Simulation summary

We ran r²SCAN on zinc-blende cobalt(II) oxide and found that its maximum local moment m_max is 2.28 μ_B, its saturation magnetic polarisation Js is 0.00 T and its FM stabilisation energy against the most favourable competing order is -140 meV per magnetic atom. Experimentally, CoO (rock salt, Fm-3m) has an ordered moment of 3.8 μB (for Co).

We ran r²SCAN on tetragonal copper nitroprusside (C5CuFeN6O) and found that its maximum local moment m_max is 0.73 μ_B, its saturation magnetic polarisation Js is 0.00 T and its FM stabilisation energy against the most favourable competing order is -1 meV per magnetic atom.

We ran GGA-PBE on hexagonal GdThTl [P63/mmc, #194] and found that its maximum local moment m_max is 7.37 μ_B, its saturation magnetic polarisation Js is 0.00 T, its modulus of the electron spin polarization P(EF) is 0.0 % and its FM stabilisation energy against the most favourable competing order is -42 meV per magnetic atom.

When double perovskite Ca2CoO6Re is calculated with r2SCAN+U, the maximum local moment m_max is 2.57 μ_B, the saturation magnetic polarisation Js is 0.20 T and the FM stabilisation energy against the most favourable competing order is 27 meV per magnetic atom.

When KCaMnO4 [Cm] is calculated with r2SCAN+U, the maximum local moment m_max is 1.54 μ_B, the saturation magnetic polarisation Js is 0.00 T and the FM stabilisation energy against the most favourable competing order is -2 meV per magnetic atom.

When LiVMoF6 [P42nm] is calculated with r2SCAN+rVV10, the maximum local moment m_max is 2.02 μ_B, the saturation magnetic polarisation Js is 0.00 T and the FM stabilisation energy against the most favourable competing order is -31 meV per magnetic atom.

When trigonal Cl3MgSeTi [P-3m1, #164] is calculated with r2SCAN+U+rVV10 (remark: the magnetic order is undecided), the maximum local moment m_max is 1.51 μ_B and the saturation magnetic polarisation Js is 0.00 T.

When CuSbF7 [Imma] is calculated with r²SCAN, the maximum local moment m_max is 0.75 μ_B and the saturation magnetic polarisation Js is 0.00 T.

When tetragonal MgO6RuSr2 [I4/m, #87] is calculated with GGA-PBE, the maximum local moment m_max is 0.98 μ_B, the saturation magnetic polarisation Js is 0.19 T, the modulus of the electron spin polarization P(EF) is 96 % and the FM stabilisation energy against the most favourable competing order is 8 meV per magnetic atom.

We ran r²SCAN on cubic Co16Si7W6 [Fm-3m, #225] and found that its maximum local moment m_max is 0.93 μ_B, its saturation magnetic polarisation Js is 0.00 T, its modulus of the electron spin polarization P(EF) is 0.0 % and its FM stabilisation energy against the most favourable competing order is -13.6 meV per magnetic atom.

When tetragonal F5MnRb2 [P4/mmm, #123] is calculated with HSE, the maximum local moment m_max is 3.28 μ_B, the saturation magnetic polarisation Js is 0.00 T and the FM stabilisation energy against the most favourable competing order is -37 meV per magnetic atom. In the lab, F5MnRb2 (P4/mmm) shows an ordered moment of 3.3 μB (for Mn, neutron powder diffraction).

We ran r2SCAN+U on triclinic Fe2O4Sr [P-1, #2] and found that its maximum local moment m_max is 4.01 μ_B, its saturation magnetic polarisation Js is 0.00 T and its FM stabilisation energy against the most favourable competing order is -1 meV per magnetic atom.